orthorhombic ZrCoNiZn in F222, under biaxial strain of +1.5% in the (110) plane
functional: GGA-PBEsol
remark: doubtful: it relaxed to a cell whose proportions differ from the given one's by over 8%
volume: 13.5 Å3/atom

Y3Pt3Sn in Cmcm
functional: MACE-MPA-0 (machine-learned potential)
volume: 22.9 Å3/atom

Sb3GaN4 in P3m1
functional: LDA
remark: doubtful: it relaxed to a cell whose proportions differ from the given one's by over 8%
volume: 17.5 Å3/atom

orthorhombic In₂Ga₃As₂Bi₃ in Imm2, under biaxial strain of +0.75% in the (001) plane
functional: r²SCAN
volume: 30.7 Å3/atom

monoclinic SrPbZr₃O₈ in Cm
functional: GGA-PBEsol
volume: 15.3 Å3/atom

wurtzite CuH, under biaxial strain of -2.4% in the (0001) plane
functional: LDA
volume: 7.3 Å3/atom
expt.: unstrained CuH (P63mc): volume = 8.36 Å³/atom (diffraction)

monoclinic Co₃Ru₇ in C2/m
functional: PET-OMat-S (machine-learned potential)
volume: 12.8 Å3/atom

cubic Ta₇Ni in Pm3̄
functional: GGA-PBEsol
volume: 17.1 Å3/atom

tetragonal CoTi₃Cu₄ in P4mm
functional: MACE-MPA-0 (machine-learned potential)
volume: 13.4 Å3/atom

rhombohedral K₂TaBiSe₆ in R3
functional: PET-OMat-S (machine-learned potential)
remark: doubtful: the cells may differ in a second way, such as a distortion that only some of them made, so their differences needn't come from the stated change
volume: 30.9 Å3/atom

hexagonal MoGa₂ in P6₂22, under biaxial strain of -0.75% in the (0001) plane
functional: r²SCAN
volume: 17.7 Å3/atom

rhombohedral CaZn₂Ga in R3̄m
functional: TM
volume: 20.0 Å3/atom